Simulation summary

## Zn2InFeO5 in P63/mmc
PBE+U results
cell volume per atom: 12.4 Å3/atom

## delta-tungsten mononitride
DFT-PBEsol results
density of states N(E) averaged over approximately EF ± 0.2 eV: 0.485 states/eV per atom
Fermi velocity averaged over the Fermi surface: 7.358 10⁵ m/s
G_Hill: 185.5 GPa
VRH-averaged elastic modulus E: 483.5 GPa
c11: 697.8 GPa
c12: 205.9 GPa
measured: WN (phase not stated): Young's modulus 390 GPa (single crystal)

## ordered HgTe0.75Se0.25 in P-43m, no. 215
PET-MAD-S 1.6 (machine-learned potential) results
cell volume per atom: 34.1 Å3/atom

## CoTi in P-3m1, no. 164, on the lattice of CoAl
DFT (r2SCAN) results
computed band gap: 0.00 eV
measured: unstrained CoTi (Pm-3m): band gap 0 eV (a metal, no gap)

## FeGa3 (iron trigallide) in P42/mnm, no. 136
DFT-PBE results
effective mass of electrons: 1.11 m_e

## Ge5C3 in Cm, +3% biaxial strain in the (001) plane
DFT (LDA) results
density of states N(E) averaged over approximately EF ± 0.2 eV: 0.110 states/eV per atom

## alpha-manganese sulfate, spins ferromagnetic
DFT-PBEsol results
cell volume per atom: 12.0 Å3/atom
measured: MnSO4 (Cmcm): volume 12.09 Å³/atom (diffraction)

## Hf3ZrO8 in P-4m2, -2% biaxial strain in the (100) plane
HSE06@PBE results
computed minimum direct band gap: 6.332 eV

## CoCuZr2 in Pm, no. 6
DFT-PBEsol results
density of states N(E) averaged over approximately EF ± 0.2 eV: 0.897 states/eV per atom
Fermi velocity averaged over the Fermi surface: 2.291 10⁵ m/s

## Ag4FeNi3O8 in C2/m, no. 12
DFT (r2SCAN) results
net spin moment: 0.20 μB per atom

## BrCdI, two-dimensional crystal, +1.6% biaxial strain in its plane
WC results
frequency of the lowest Γ-point optical mode (negative values denote imaginary frequencies): 66.21 cm⁻¹

## zincblende aluminum nitride
PET-OMAD-S (machine-learned potential) results
cell volume per atom: 10.5 Å3/atom
measured: AlN (P63mc): volume 10.43 Å³/atom (diffraction)